## orthorhombic ScTbS<sub>3</sub> (Pnma)
r2SCAN+rVV10 results
formation energy: -2.34 eV atom⁻¹

## orthorhombic OsNbB(230) surface (Pbam)
DFT-r2SCAN results
work function φ: 4.19 eV

## orthorhombic GaY<sub>3</sub>O (Pnma)
DFT-r2SCAN results
V/N: 21.2 Å^3/atom

## tetragonal Be<sub>2</sub>ZnHgSe<sub>4</sub> (I-42m)
r2SCAN+rVV10 results
shear modulus of elasticity: 32 GPa
tensile modulus: 84 GPa

## triclinic La<sub>4</sub>As<sub>2</sub>O<sub>9</sub> (P1)
r2SCANh results
formation energy: -2.89 eV atom⁻¹

## monoclinic GaCsS<sub>3</sub> (P2<sub>1</sub>/c)
DFT-r2SCAN results
ε(0): 8.3

## tetragonal IrLaAs (I4<sub>1</sub>md)
DFT-r2SCAN results
electrical resistivity at 300 K: 111.0 μΩ·cm

## Er2SnC (P63/mmc)
DFT-r2SCAN results
V/N: 21.6 Å^3/atom

## tetragonal Al<sub>4</sub>CdSb<sub>4</sub>S (I-4)
r2SCAN+rVV10 results
net spin moment: 0.00 μB/atom

## La3TlC (Pm-3m)
DFT-r2SCAN results
crystallographic density D<sub>x</sub>: 7.29 g/cc
decomposition energy (negative if stable): -1 meV per atom
cohesive energy E<sub>c</sub>: 4.72 eV atom⁻¹
N(E<sub>F</sub>): 0.55 per eV per atom

## rhombohedral Nb<sub>4</sub>Na<sub>2</sub>O<sub>11</sub> (R3c)
r2SCANh results
calculated E<sub>g</sub> (direct): 4.36 eV
calculated band gap with SOC: 4.12 eV
crystallographic density D<sub>x</sub>: 4.84 g/cc
decomposition energy (negative if stable): 6 meV per atom
lab value: Nb4Na2O11 (C2/c): band gap 3.6 eV (powder), density 4.82 g/cm³ (X-ray density)

## rhombohedral SnCrSe<sub>3</sub> (R-3)
DFT-HSE06 results
calculated E<sub>g</sub> (direct): 1.42 eV

## orthorhombic FeMnSiO<sub>4</sub> (Pnma), temperature: 300
r2SCAN+U results
four-phonon contribution to the total scattering rate of heat-carrying phonons at 300 K (BTE, r2SCAN+U): 9.9 %
phonon mean free path at 50% cumulative lattice thermal conductivity at 300 K (BTE, r2SCAN+U): 14.3 nm

## hexagonal Fe<sub>3</sub>Sc<sub>2</sub>Si (P6<sub>3</sub>/mmc)
DFT-r2SCAN results
formation energy: -0.43 eV atom⁻¹

## orthorhombic BiAlCdTe (Pca2<sub>1</sub>)
r2SCANh results
V/N: 33.3 Å^3/atom

## tetragonal Fe<sub>4</sub>MnSiB<sub>2</sub> (I4/mcm)
DFT-r2SCAN results
width of the photon-energy interval showing hyperbolic behaviour: 0.00 eV
CIELAB chroma C*<sub>ab</sub>: 5
CIE L*: 78.6
a*: 0.00
color coordinate b*: 5
intermediate-to-maximum principal plasma frequency ratio: 1

## Fe4Ni5 (I4/mmm), double counting: fixed, bands: r2scan, kelvin: 600
r2SCAN+DMFT at 600 K with a fixed double counting, paramagnetic, with an assumed rate for phonons results
ρ<sub>DMFT</sub>(600 K): 78 μΩ·cm
thermopower at 600 K from DMFT: 4 μV K⁻¹

## orthorhombic AlCa<sub>3</sub>As<sub>3</sub> (Pnma)
DFT-HSE06 results
calculated band-gap energy: 1.32 eV

## rhombohedral Mg<sub>2</sub>SrLi<sub>2</sub> (R-3m)
DFT-r2SCAN results
net spin moment: 0.00 μB/atom

## tetragonal Pb<sub>3</sub>O<sub>4</sub> (P4<sub>2</sub>/mbc)
r2SCANh results
net spin moment: 0.00 μB/atom

## xenotime YPO4 (I41/amd)
DFT-HSE06 results
calculated E<sub>g</sub> (direct): 8.05 eV
crystallographic density D<sub>x</sub>: 4.25 g/cc
decomposition energy (negative if stable): -173 meV per atom
lab value: optical gap 8.55 eV (powder, 7 K, exciton peak in VUV luminescence excitation spectrum), density 4.31 g/cm³

## MgMo2O7 (P2/c)
r2SCAN+U results
formation energy: -2.15 eV atom⁻¹

## ScAlCO (R-3m), temperature: 300
Boltzmann equation in PET-MAD, on a structure that the potential relaxed and DFT didn't results
orientationally averaged κ<sub>ph</sub> at T = 300 K from the BTE with MLIP force constants: 27.45 W m⁻¹ K⁻¹
lattice thermal conductivity along the most conductive direction at 300 K from the Boltzmann transport equation with a machine-learned potential: 32.90 W m⁻¹ K⁻¹
lattice thermal conductivity along the least conductive direction at 300 K (BTE, machine-learned potential): 16.54 W m⁻¹ K⁻¹
ratio of maximum to minimum directional lattice thermal conductivity at 300 K from the Boltzmann transport equation with a machine learning interatomic potential: 1.99
average isotopically pure lattice thermal conductivity at 300 K (BTE, machine-learning potential): 27.48 W m⁻¹ K⁻¹
average fractional linewidth Γ/ω at T = 300 K from the phonon BTE with an ML potential: 0.84 %

## rhombohedral NiMn<sub>3</sub>Hf<sub>2</sub> (R-3m), j: 1.15, double counting: fixed, bands: r2scan, kelvin: 600, wavelength: 5000
r2SCAN+DMFT at 600 K with J = 1.15 eV and a fixed double counting results
PM-phase bandgap E<sub>g</sub> in the DMFT calculation of optical spectra: 0.0 eV
DMFT reflectance at 5000 nm: 82 %
absorption coefficient at a wavelength of 5000 nm from dynamical mean-field theory: 25.6 per μm
ratio of DMFT to DFT optical spectral weight up to 0.5 eV: 81 %
DMFT-calculated solar-weighted absorptance of the optically smooth metal: 37.7 %
visible light transmittance of a 10 nm metal film (DMFT): 21 %

## monoclinic Co<sub>2</sub>Fe<sub>8</sub>Si(101) surface (C2/m)
DFT-r2SCAN results
work function φ: 3.97 eV

## orthorhombic Ga<sub>2</sub>RhLa (Cmcm)
Meep, on r2SCAN results
contrast of the reticle's dense line/space pattern: 94.2 %
mask-induced best-focus difference between two pitches: 10.1 nm

## orthorhombic InCdSbTe (Pmn2<sub>1</sub>), temperature: 300
r2SCAN+rVV10 results
c-axis lattice thermal conductivity at 300 K from the Boltzmann transport equation with r2SCAN: 4.83 W m⁻¹ K⁻¹

## orthorhombic Cr<sub>2</sub>B<sub>3</sub>(111) surface (Cmcm), no spin
DFT (LDA) results
surface energy γ: 2.64 J/m^2

## DyMoC2 (Pnma)
DFT-PBEsol results
formation energy: -0.33 eV atom⁻¹

## CdCN2 (R-3m)
DFT-r2SCAN results
mean linear thermal expansion coefficient at 300 K within the full quasi-harmonic approximation (r2SCAN): 10.9 ppm/K
r²SCAN fraction of the positive part of CTE(300 K) compensated by modes with γ<sub>i</sub> < 0: 4 %

## CdS (P63mc)
DFT-HSE06 results
maximum directional lattice thermal conductivity κ<sub>lat</sub> at T = 300 K (BTE with HSE06 force constants): 13.15 W m⁻¹ K⁻¹

## TiCu5 (F-43m)
DFT-r2SCAN results
crystallographic density D<sub>x</sub>: 8.12 g/cc
decomposition energy (negative if stable): 58 meV per atom
cohesive energy E<sub>c</sub>: 4.04 eV atom⁻¹
N(E<sub>F</sub>): 0.84 per eV per atom